How well do first-principles methods describe C6H12CaO14P2 (P-1)?

Volume
- experiment: 10.33 Å³/atom (diffraction)
- calculated, r2SCAN+rVV10: 9.64 Å³/atom